Calculated properties

1. orthorhombic SiO₂ in Pna2₁, orthorhombic, (100) slab, film thickness 10.3 Å: PBEsol electron affinity 4.78 eV; vs observed: SiO2 (phase not stated): electron affinity 0.9 eV
2. trigonal WMoSeSTe₂ in P3m1, trigonal: rev-vdW-DF2 lattice constant a 3.382 Å, lattice constant c 26.65 Å
3. monoclinic In₂GaAl₂P₅ in Cm, monoclinic: PBE+D3(BJ) hole mass (harmonic mean over directions) 0.267 m_e
4. orthorhombic Sc₂TiN₃ in Immm, orthorhombic: PET-OMAD-S (machine-learned potential) formation energy -2.06 eV/atom
5. hexagonal SiC in P6₃/mmc, hexagonal: non-SCC DFTB (tight binding) volume 11.5 Å³/atom; vs observed: SiC (51-layer polytype, R3m): volume 10.34 Å³/atom (diffraction)
6. monoclinic TaNbO₅ in P2₁/m, monoclinic, (010) slab, film thickness 5.8 Å: HSE06@PBE electron affinity 3.14 eV
7. WMoGe2Si2 in Cmmm: PET-OMAD-S (machine-learned potential) formation energy -0.30 eV/atom
8. TiPd2Te4Se2 in P3m1, sheet, 1 layer: PBE+D3(BJ) (remark: doubtful) work function 5.35 eV
9. rhombohedral Ru₂CoNiAl₄ in R3̄m, rhombohedral, neutral Co vacancy, 32-atom cell, chemical potentials of the pure elements: PET-OMat-S (machine-learned potential) formation energy 1.76 eV
10. InAs, (110)-oriented slab, thickness ~9 Å, N replacing the outermost As atoms: PBEsol ionization energy 4.86 eV
11. monoclinic ZrWS₄ in Pc, monoclinic, Sb-for-S substitution (next to 5 S, 2 W and 2 Zr), with 6.25% antimony: r2SCAN density of states within about 0.4 eV of the Fermi level 0.416 states/eV per atom
12. tetragonal HfSiO₄ in I4₁/amd, tetragonal, Bi-for-Hf substitution, 1 in every 6 substituted: LDA (remark: doubtful) substitution energy 8.85 eV
13. L12 Ni3Mn in Pm-3m, (111) surface, 8.1 Å film: revPBE work function 4.71 eV
14. YGa2 in P6/mmm, Sn substituting for Ga, 12.5% Sn: PW91 density of states within about 0.4 eV of the Fermi level 0.385 states/eV per atom
15. hexagonal ScNbInC in P6̄m2, hexagonal: PBE density of states within about 0.4 eV of the Fermi level 0.396 states/eV per atom
16. tetragonal LaNiSi in I4₁md, tetragonal: LDA calculated band gap 0.00 eV; vs observed: band gap 0 eV (a metal, no gap)
17. rock-salt KCl in Fm-3m, (110) surface, 15.8 Å film: HSE06 electron affinity 1.22 eV; vs observed: KCl (Fm-3m): electron affinity 0.413 eV
18. TiFeSb, (110)-oriented slab, thickness ~8 Å, Sc replacing the outermost Ti atoms: LDA (remark: doubtful) work function 3.98 eV
19. RhPtO4 in Cmmm, Bi substituting for Rh, 1 in 4: LAK (remark: doubtful: it includes the strain energy of another functional's geometry) substitution energy 0.49 eV
20. orthorhombic Fe₂Pt₃Ni₃ in Pmm2, orthorhombic: LDA (remark: doubtful: it includes the strain energy of another functional's geometry) formation energy -0.09 eV/atom
21. α-Bi, (112̄0) slab, film thickness 9.2 Å: LDA surface energy 0.50 J/m2; vs observed: Bi (phase not stated): mean surface energy 0.501 J/m² (509 to 518 K)
22. hexagonal IrCu in P6̄m2, hexagonal, neutral Cu vacancy, iridium-rich, 36 atoms/cell: PET-MAD-S 1.6 (machine-learned potential) formation energy 1.48 eV
23. MoSi2-type CuZr₂, (001) slab, film thickness 16.6 Å: LDA work function 4.26 eV
24. cubic CsRbSnI₆ in F4̄3m, cubic: PET-MAD-S 1.6 (machine-learned potential) bulk modulus 10 GPa
25. monoclinic HfSi₂N₄ in Cc, monoclinic: B3LYP calculated band gap 3.54 eV
26. rhombohedral BeZnSe₂ in R3m, rhombohedral, neutral Zn vacancy, 28-atom cell, chemical potentials of the pure elements: PET-OMat-S (machine-learned potential) formation energy 2.93 eV
27. monoclinic Hf₂CuAl₃ in Cm, monoclinic, (010) slab, film thickness 4.3 Å: PBEsol density of states within about 0.2 eV of the Fermi level 0.847 states/eV per atom
28. SnGeSi in P3m1, neutral Ge vacancy (next to 4 Sn), 24-atom cell: r2SCAN mean outward shift of the defect site's first shell of neighbours -0.245 Å, largest shift of a host atom 0.413 Å
29. monoclinic SiGe in Cm, monoclinic, neutral Ge vacancy (site 1 of 6), germanium-rich, 36 atoms/cell: PBEsol formation energy 2.87 eV
30. Na6S5O in P31m, neutral Na vacancy (11-fold site), 36-atom cell: r2SCAN mean outward shift of the defect site's first shell of neighbours 0.693 Å, largest shift of a host atom 0.733 Å
31. InGa3PAs2Sb in Pmm2: HSE06 calculated band gap 1.05 eV
32. orthorhombic Al₂TaNbO₈ in Pnc2, orthorhombic, neutral Al-on-Nb antisite defect, supercell of 48 atoms: r2SCAN mean outward shift of the defect site's first shell of neighbours -0.041 Å, largest shift of a host atom 0.081 Å